{"compound": "Al1 Cu1", "space_group": "P-6m2, #187", "system": "(11-20) face, 9.8 Å film", "method": "EAM (force field)", "surface energy per unit area [J/m2]": 1.45}
{"compound": "ordered Si0.5Ge2.5N4", "space_group": "Pm, #6", "system": "Sb incorporated on the Ge sublattice (site 2 of 5), 20% Sb", "method": "PBE0", "remark": "doubtful", "calculated max. energy gap near EF [eV]": 1.480}
{"compound": "Hf2Zr2N3", "space_group": "R3m", "system": "(11-20) surface, 6.4 Å film", "method": "DFT (PBE)", "average DOS within approximately ±0.2 eV of the Fermi level [states/eV per atom]": 0.632}
{"compound": "Bi1 Ga1 In2 P2", "space_group": "P3m1, #156", "method": "r2SCAN meta-GGA", "lattice constant a [angstrom]": 4.271, "lattice parameter c [angstrom]": 10.47}
{"compound": "AlTaO4", "space_group": "Pbcn", "system": "(010) surface, 11.3 Å film", "method": "DFT (PBEsol)", "calculated energy gap [eV]": 3.32}
{"compound": "Cu3Au-type PdCu3", "system": "(111) face, 8.6 Å film", "method": "DFT (PBE)", "electron work function [eV]": 4.80}
{"compound": "cubic RbCdF3", "space_group": "Pm-3m, #221", "system": "Ba incorporated on the Rb sublattice, 1 in 8", "method": "BLYP+D3", "remark": "doubtful", "ΔE_sub [eV]": -1.06}
{"compound": "N3 Ti2 V1", "space_group": "I4/mmm, #139", "method": "DFT (PBEsol)", "formation energy from the elements [eV/atom]": -1.71}
{"compound": "Cu1 Ru3", "space_group": "Pm-3m, #221", "method": "DFT (PBEsol)", "magnetic moment [μB/atom]": 0.37}
{"compound": "CsCl-type LiHg", "space_group": "Pm-3m, #221", "method": "DFT (PBEsol)", "average DOS within approximately ±0.4 eV of the Fermi level [states/eV per atom]": 0.307}
{"compound": "Au1 Sb1 Ta6", "space_group": "Pm-3, #200", "method": "AM05", "cell volume per atom [Å^3/atom]": 17.7}
{"compound": "LiNbO3-type ZnGeO3", "space_group": "R3c", "system": "(11-20) surface, 10.2 Å film", "method": "DFT (PBE)", "calculated Eg (direct) [eV]": 1.169}
{"compound": "NbMo3S7Se", "space_group": "P3m1", "system": "neutral S vacancy (site 3 of 7), 36-atom cell", "method": "PBE+D3(BJ)", "average DOS within approximately ±0.4 eV of the Fermi level [states/eV per atom]": 0.248}
{"compound": "Ba1 Cl2", "space_group": "Pnma, #62", "method": "DFT (PBEsol)", "lattice constant a [angstrom]": 7.761, "unit-cell edge length b [angstrom]": 4.675, "lattice parameter c [angstrom]": 9.331, "measured": "a = 7.878, b = 4.731, c = 9.415 Å (diffraction, on the paper's own axes)"}
{"compound": "Hg1 In1", "space_group": "R-3m, #166", "method": "DFT (PBE)", "remark": "doubtful: the k-mesh, or the interpolation on it, may be too coarse", "average DOS within approximately ±0.4 eV of the Fermi level [states/eV per atom]": 0.383}
{"compound": "Co", "space_group": "Fm-3m, #225", "system": "(001) face, 10.4 Å film", "method": "DFT (PBEsol)", "⟨dNN⟩ [angstrom]": 2.412, "slab thickness between the outermost nuclei [angstrom]": 8.554, "separation of the closest pair of atoms [angstrom]": 2.400}
{"compound": "Ni1 Pt1 Ru2", "space_group": "P3m1, #156", "method": "DFT (PBEsol)", "stiffness matrix element C13 [GPa]": 189.8, "stiffness matrix element C33 [GPa]": 479.7, "stiffness matrix element C44 [GPa]": 82.86, "Poisson's ratio from the Hill-averaged bulk and shear moduli": 0.329, "aggregate compressional wave velocity VP [km/s]": 5.567, "vt (polycrystal) [km/s]": 2.813}
{"compound": "C1 Ge1 Si1 Sn1", "space_group": "P3m1, #156", "system": "(11-20) face, 7.5 Å film", "method": "PBE+D3(BJ)", "remark": "doubtful: it includes the strain energy of another functional's geometry", "surface energy per unit area [J/m2]": 1.01}
{"compound": "In2Ga2Al3P7", "space_group": "I-4m2", "system": "neutral Al-on-Ga antisite, 28-atom cell", "method": "HSE06@PBE", "calculated max. energy gap near EF [eV]": 2.225, "calculated energy of the lowest unoccupied state relative to the highest occupied state [eV]": 2.225}
{"compound": "c-BAs", "system": "(110) face, 21.9 Å film", "method": "HSE06@PBE", "calculated energy gap [eV]": 1.01, "measured": "BAs (cubic, F-43m): band gap 2.1 eV (single crystal, (110) face, approximate, interior of cleaved surface, p-type, possible tip-induced band bending, scanning tunnelling spectroscopy)"}
{"compound": "HfNb2TiO8", "space_group": "Pmmm", "method": "DFT (PBEsol)", "average DOS within approximately ±0.4 eV of the Fermi level [states/eV per atom]": 0.409}
{"compound": "Al2 In1 N8 Sc4 Y1", "space_group": "Pm, #6", "method": "HSE06 hybrid DFT", "calculated energy gap [eV]": 1.85}
{"compound": "CaF2-type NiSi2", "system": "(311) face, 8.1 Å film", "method": "DFT (PBEsol)", "surface energy per unit area [J/m2]": 1.56}
{"compound": "MgAl3B8", "space_group": "Pmmm", "system": "neutral Mg-on-Al antisite (site 2 of 2), 48-atom cell", "method": "DFT (PBEsol)", "average outward displacement of the defect's nearest neighbors [angstrom]": 0.026, "largest displacement of a host atom [angstrom]": 0.029}